First-principles data

Ti2CrPt (Fm-3m) was studied in PBEsol, where its theoretical density equals 10.05 g cm⁻³, its ⟨d_NN⟩ equals 2.640 Å, its lattice parameter a equals 6.096 Å and its average Cr-site bond length (8 nearest neighbors) equals 2.640 Å.

Mg4H7F (Amm2) (-0.5% uniaxial strain along [010]) was studied in PBE, where its calculated energy gap equals 3.91 eV.

cubic HfO2 (Fm-3m) was studied in PBEsol, where its cell volume per atom equals 10.6 Å³ per atom. Measurements on it find a volume of 11.15 Å³/atom (diffraction).

Within r2SCAN, CuCoS2 (R-3m) is found to have a DOS near E_F (about ±0.2 eV) of 0.304 states/eV per atom and an average Fermi velocity of 3.516 10⁵ m/s.

TaCuAl2 (I4/mmm) was studied in PET-OMat-S (machine-learned potential), where its G_VRH equals 29.15 GPa, its VRH-averaged elastic modulus E equals 81.19 GPa, its c11 equals 142.4 GPa, its c12 equals 133.5 GPa, its c13 equals 113.2 GPa and its c33 equals 137.0 GPa.

Within PBEsol, ZrNb7 (P2/m) (-1.5% biaxial strain in the (100) plane) is found to have a DOS near E_F (about ±0.2 eV) of 1.514 states/eV per atom and a mean biaxial stress (tension positive) of -2.061 GPa.

Within PBE, Ir3AuAlB7 (Pm) (remark: doubtful: it includes the strain energy of another functional's geometry) is found to have a ΔE_f of 0.08 eV per atom.

A7 Sb was studied in LDA, where its cell volume per atom equals 29.7 Å³ per atom. Experiment gives it a volume of 30.20 Å³/atom (diffraction).

Within LDA, Ti10CuSn6 (P-31m) (+3% shear strain between [1-100] and [11-20]) is found to have a DOS near E_F (about ±0.4 eV) of 0.972 states/eV per atom.

Zr2Ag (I4/mmm) (at 1.5 GPa) was studied in PBEsol, where its volume change equals -1.323 %.

Cs2MoNaF6 (Fm-3m) was studied in r2SCAN, where its maximum atom-resolved spin moment equals 1.746 μ_B.

Within PBEsol, double perovskite Cs2AgInBr6 (Fm-3m) is found to have a cell volume per atom of 32.5 Å³ per atom.

Within PBEsol, LaYAl2O6 (R32) (+2.4% uniaxial strain along [11-20]) is found to have a cell volume per atom of 10.6 Å³ per atom.

zinc-blende GaAs (F-43m) (+1.5% biaxial strain in the (110) plane) was studied in MACE-MPA-0 (machine-learned potential), where its cell volume per atom equals 24.1 Å³ per atom. When unstrained GaAs (F-43m) is measured, the volume is 22.59 Å³/atom (diffraction).

AgSn3 (Cmmm) was studied in SevenNet-l3i5 (machine-learned potential) (remark: without LO-TO splitting), where its highest Γ-point phonon frequency equals 96 cm^-1.

Within WC, MnS (P63/mmc) (at 3 GPa) is found to have a net spin moment of 0.00 μ_B/atom.

ordered MgGe0.5Si0.5N2 (Pc) (+1.2% uniaxial strain along [100]) was studied in PBE, where its directionally averaged hole effective mass (harmonic mean) equals 1.671 mₑ.

Within PBE, Pd5PtGeSi2 (Amm2) (on the lattice of Pd5NiGeSi2) is found to have a DOS near E_F (about ±0.2 eV) of 0.195 states/eV per atom.

HfCrN2 (P-6m2) was studied in WC, where its average Fermi velocity equals 1.630 10⁵ m/s.

Within r2SCAN+D3(BJ), anti-CdCl2-type Cs2O (R-3m) (-1.2% biaxial strain in the (0001) plane) (remark: without LO-TO splitting) is found to have a highest Γ-point phonon frequency of 292 cm^-1.

Within PET-OMAD-S+D3(BJ) (machine-learned potential), Cs2Ni3P2I2 (Fmm2) (remark: doubtful: it relaxed to a cell whose proportions differ from the given one's by over 8%) is found to have a cell volume per atom of 25.4 Å³ per atom.

KSn2AsBr2 (P-6m2) was studied in rev-vdW-DF2 (remark: doubtful), where its c44 equals 18.60 GPa, its isotropic Poisson ratio (VRH) equals 0.315, its aggregate compressional wave velocity V_P equals 3.232 km s⁻¹, its v_t (polycrystal) equals 1.679 km s⁻¹ and its θ_D^el equals 178.2 K.

LiBi (P4/mmm) was studied in MACE-MPA-0 (machine-learned potential), where its lowest zone-center optical phonon frequency (negative if imaginary) equals 157.9 cm^-1.

WSiC2 (P3m1) (P3m1 order with 12% unlike pairs) was studied in r2SCAN, where its ΔE_f equals 0.12 eV per atom.

MoPt5 (Cm) was studied in LDA, where its ΔE_f equals -0.16 eV per atom.

Y3Sc2InN6 (Cm) was studied in SCAN (remark: doubtful: it includes the strain energy of another functional's geometry), where its ΔE_f equals -1.67 eV per atom.

Within WC, Zn3Pt3Si2 (Pmmm) (at 12 GPa) is found to have a DOS near E_F (about ±0.2 eV) of 0.262 states/eV per atom.

Within MACE-MPA-0 (machine-learned potential), ordered In0.5Ga0.5P0.5Sb0.5 (Pmm2) is found to have a cell volume per atom of 28.0 Å³ per atom.

Within LAK, TaW (Cmmm) (+1.2% biaxial strain in the (001) plane) is found to have a DOS near E_F (about ±0.2 eV) of 0.728 states/eV per atom, an average Fermi velocity of 6.190 10⁵ m/s, a strain energy per atom of 5.238 meV atom⁻¹ and a mean biaxial stress (tension positive) of 4.059 GPa.

BiFeO3 (R3m) was studied in PBEsol, where its DOS near E_F (about ±0.2 eV) equals 0.549 states/eV per atom, its spin polarization around the Fermi energy equals -58.57 % and its maximum atom-resolved spin moment equals 2.841 μ_B. Measurements on BiFeO3 (R3c) find an ordered moment of 3.9 μB (for Fe, give or take 0.2, including the spin that spreads onto neighbouring oxygen, at 5 K, by inelastic neutron scattering, on a single crystal).

Fe4Zr2Ti2Ge7 (Fmm2) was studied in PBE, where its net spin moment equals 0.15 μ_B/atom.

Ti2TaPd3Si3 (Amm2) (+3% shear strain between [010] and [100]) was studied in LDA, where its DOS near E_F (about ±0.2 eV) equals 0.502 states/eV per atom.